Computed values

Task: estimate the DFT-PBE result for O-site N (N(O)) (1-fold site) in tetragonal lead titanate [P4mm] (16.7% N substitution).
Answer: cell length a 3.807 angstrom, unit-cell edge length c 4.743 angstrom, average distance from the impurity site to its closest neighbour 1.864 angstrom and volumetric strain based on volume per atom -2.387 %

Task: estimate the DFT-PBE result for Zr-site Nb (Nb(Zr)) (site 1 of 2) in HfSi4TiZr2 [Pm] (12.5% Nb substitution).
Answer: cell length a 5.225 angstrom, lattice parameter b 3.750 angstrom, unit-cell edge length c 6.855 angstrom, mean distance between the dopant and its 7 nearest neighbours 2.694 angstrom and volumetric strain based on volume per atom -0.960 %

Q: What does DFT-PBEsol give for Cd3HgSeTe3 [R3m]?
A: The cell length a is 4.535 angstrom, the unit-cell edge length c is 44.36 angstrom, the mass per unit volume is 6.301 g/cm^3, the mean nearest-neighbor separation is 2.754 angstrom and the minimum atomic pair distance r_min is 2.662 angstrom.

Task: estimate the PBE+D3(BJ) result for Pt3S2Se6Ta [Pm].
Answer: cell length a 8.229 angstrom, lattice parameter b 3.613 angstrom and unit-cell edge length c 8.261 angstrom

Q: What does DFT-PBE give for W-site Mo (Mo(W)) in CNNbW [P3m1] (substituted fraction x = 1/9)?
A: The cell length a is 2.963 angstrom, the unit-cell edge length c is 5.568 angstrom, the mean distance between the dopant and its 6 nearest neighbours is 2.178 angstrom and the volumetric strain based on volume per atom is -0.065 %.

Task: estimate the DFT-PBEsol result for Zn-site Cd (Cd(Zn)) in NaTl-type LiZn (substituted fraction x = 1/16).
Answer: cell length a 6.100 angstrom, mean distance between the dopant and its 8 nearest neighbours 2.725 angstrom and volumetric strain based on volume per atom 1.920 %

Task: estimate the DFT (r2SCAN) result for Ag-site Mg (Mg(Ag)) in rock-salt silver chloride [Fm-3m] (25% Mg substitution).
Answer: cell length a 5.590 angstrom, mean distance between the dopant and its 6 nearest neighbours 2.795 angstrom and volumetric strain based on volume per atom 2.654 %

Task: estimate the DFT-PBE result for BaCrO2 [P4/mmm].
Answer: cell length a 4.002 angstrom and unit-cell edge length c 3.933 angstrom

Q: What does DFT-PBEsol give for Si-site In (In(Si)) (site 2 of 2) in Ge2SiSn [R3m] (substituted fraction x = 1/8)?
A: The cell length a is 4.134 angstrom, the unit-cell edge length c is 40.83 angstrom, the mean distance between the dopant and its 4 nearest neighbours is 2.582 angstrom and the volumetric strain based on volume per atom is 1.531 %.

Q: What does DFT-PBE give for AlAu2Mg [P63/mmc]?
A: The cell length a is 4.412 angstrom, the unit-cell edge length c is 8.713 angstrom, the mass per unit volume is 10.06 g/cm^3, the mean nearest-neighbor separation is 2.723 angstrom and the minimum atomic pair distance r_min is 2.658 angstrom.

Q: What does DFT-PBEsol give for Pt substituting for Ni in NiMg [Pm-3m] (1 in 16)?
A: The cell length a is 3.019 angstrom, the mean distance between the dopant and its 8 nearest neighbours is 2.649 angstrom and the volumetric strain based on volume per atom is 0.988 %.

Task: estimate the DFT-PBEsol result for Co2C [Pnnm].
Answer: cell length a 4.313 angstrom, lattice parameter b 4.328 angstrom, unit-cell edge length c 2.852 angstrom, mass per unit volume 8.102 g/cm^3, mean nearest-neighbor separation 1.884 angstrom and minimum atomic pair distance r_min 1.884 angstrom
Experimentally, it has a = 4.371, b = 4.447, c = 2.897 Å (diffraction, on the paper's own axes) and a density of 7.67 g/cm³ (X-ray density).

Q: What does DFT-PBEsol give for Si-site Bi (Bi(Si)) in CHf2Si [Pmn21] (substituted fraction x = 1/8)?
A: The cell length a is 3.205 angstrom, the lattice parameter b is 7.155 angstrom, the unit-cell edge length c is 5.579 angstrom, the mean distance between the dopant and its 9 nearest neighbours is 2.961 angstrom and the volumetric strain based on volume per atom is 3.558 %.

Q: What does r2SCAN+rVV10 give for Te-site I (I(Te)) (site 2 of 4) in Ge4SSnTe4 [Cm] (substituted fraction x = 1/12)?
A: The cell length a is 7.303 angstrom, the lattice parameter b is 4.141 angstrom, the unit-cell edge length c is 17.95 angstrom, the mean distance between the dopant and its 3 nearest neighbours is 3.031 angstrom and the volumetric strain based on volume per atom is 0.682 %.

Q: What does DFT-PBEsol give for BiGaMg4 [R-3m]?
A: The cell length a is 4.666 angstrom, the unit-cell edge length c is 23.63 angstrom, the mass per unit volume is 4.204 g/cm^3, the mean nearest-neighbor separation is 2.752 angstrom and the minimum atomic pair distance r_min is 2.645 angstrom.

Task: estimate the DFT-PBEsol result for L12 Pt3Zn [Pm-3m].
Answer: cell length a 3.869 angstrom, mass per unit volume 18.65 g/cm^3, mean nearest-neighbor separation 2.736 angstrom and minimum atomic pair distance r_min 2.736 angstrom
Experimentally, Pt3Zn (Pm-3m) has a = 3.893 Å (L1_2, below about 800 C).

Task: estimate the DFT-PBE result for zinc indium telluride [I-4].
Answer: cell length a 6.249 angstrom, unit-cell edge length c 12.62 angstrom, mass per unit volume 5.428 g/cm^3, mean nearest-neighbor separation 2.742 angstrom and avg. distance from In to its 4 NNs 2.850 angstrom
Experimentally, it has a = 6.12 Å (x-ray diffraction) and a density of 5.82 g/cm³ (thiogallate).

Task: estimate the DFT-PBE result for Se-site Bi (Bi(Se)) (site 2 of 4) in Cd2SSe [Pm] (substituted fraction x = 1/8).
Answer: cell length a 7.047 angstrom, lattice parameter b 4.253 angstrom, unit-cell edge length c 15.12 angstrom, mean distance between the dopant and its 4 nearest neighbours 2.855 angstrom and volumetric strain based on volume per atom 1.764 %

Task: estimate the DFT-PBEsol result for Hf2Ti6CN7 [I4/mmm].
Answer: cell length a 6.093 angstrom and unit-cell edge length c 8.622 angstrom

Task: estimate the DFT (LDA) result for gray As [R-3m].
Answer: cell length a 3.772 angstrom, unit-cell edge length c 9.996 angstrom, mass per unit volume 6.059 g/cm^3, mean nearest-neighbor separation 2.525 angstrom and avg. distance from As to its 6 NNs 2.760 angstrom
In experiments on it, a = 3.76, c = 10.548 Å (trigonal) and the density is 5.75 g/cm³ (metallic (trigonal)).

Q: What does DFT-PBE give for D03 triiron silicide?
A: The cell length a is 5.602 angstrom, the mass per unit volume is 7.392 g/cm^3, the mean nearest-neighbor separation is 2.426 angstrom and the minimum atomic pair distance r_min is 2.426 angstrom.
When it is measured, a = 5.64 Å and the density is 7.23 g/cm³ (cubic).

Task: estimate the DFT (r2SCAN) result for Si substituting for P (site 5 of 5) in B6P5As [Cm] (20% Si).
Answer: cell length a 10.83 angstrom, lattice parameter b 3.215 angstrom, unit-cell edge length c 9.266 angstrom, mean distance between the dopant and its 4 nearest neighbours 2.042 angstrom and volumetric strain based on volume per atom 1.458 %

Task: estimate the DFT-PBE result for ZrTi5N6 [C2/m].
Answer: cell length a 15.83 angstrom, lattice parameter b 3.051 angstrom and unit-cell edge length c 5.284 angstrom

Q: What does DFT-PBEsol give for CdGa2GeN4 [I-4]?
A: The cell length a is 4.591 angstrom and the unit-cell edge length c is 9.240 angstrom.

Q: What does DFT (r2SCAN) give for N-site O (O(N)) (site 1 of 2) in AsGa3N2 [P3m1] (substituted fraction x = 1/8)?
A: The cell length a is 3.477 angstrom, the unit-cell edge length c is 8.617 angstrom, the mean distance between the dopant and its 4 nearest neighbours is 2.114 angstrom and the volumetric strain based on volume per atom is 1.784 %.

Q: What does PBE+D3(BJ) give for W-site Nb (Nb(W)) (next to 1 Se and 5 Te) in SeTeW [Cm] (substituted fraction x = 1/8)?
A: The cell length a is 27.28 angstrom, the lattice parameter b is 3.403 angstrom, the unit-cell edge length c is 5.889 angstrom, the mean distance between the dopant and its 6 nearest neighbours is 2.713 angstrom and the volumetric strain based on volume per atom is 0.620 %.

Task: estimate the DFT-PBE result for Cu4Zn [I4/m].
Answer: cell length a 5.800 angstrom, unit-cell edge length c 3.686 angstrom, mass per unit volume 8.561 g/cm^3, mean nearest-neighbor separation 2.575 angstrom and minimum atomic pair distance r_min 2.571 angstrom

Task: estimate the DFT-PBE result for Cd substituting for In in Sc3InN4 [Pmmm] (1 in 4).
Answer: cell length a 3.242 angstrom, lattice parameter b 4.572 angstrom, unit-cell edge length c 6.457 angstrom, mean distance between the dopant and its 6 nearest neighbours 2.377 angstrom and volumetric strain based on volume per atom 0.346 %

Task: estimate the DFT-PBE result for Al4CuTi [P4/nmm].
Answer: cell length a 4.037 angstrom, unit-cell edge length c 13.46 angstrom, mass per unit volume 3.320 g/cm^3, mean nearest-neighbor separation 2.589 angstrom and minimum atomic pair distance r_min 2.482 angstrom

Q: What does DFT-PBE give for tetragonal AuCsI3?
A: The cell length a is 8.465 angstrom and the unit-cell edge length c is 12.51 angstrom.
Experimentally, it has a = 8.284, c = 12.092 Å (297 K, diffraction).

Task: estimate the DFT (r2SCAN) result for Hf-site vanadium (site 3 of 3) in Hf3N4O6Zr3 [Cm] (11.1% V substitution).
Answer: cell length a 10.49 angstrom, lattice parameter b 4.016 angstrom, unit-cell edge length c 10.60 angstrom, mean distance between the dopant and its 6 nearest neighbours 2.063 angstrom and volumetric strain based on volume per atom -1.138 %

Task: estimate the DFT-PBE result for Ba-site Cs (Cs(Ba)) in Ba2Cu3O8Y [P4/mmm] (substituted fraction x = 1/4).
Answer: cell length a 3.921 angstrom, unit-cell edge length c 11.70 angstrom, mean distance between the dopant and its 8 nearest neighbours 2.859 angstrom and volumetric strain based on volume per atom 1.108 %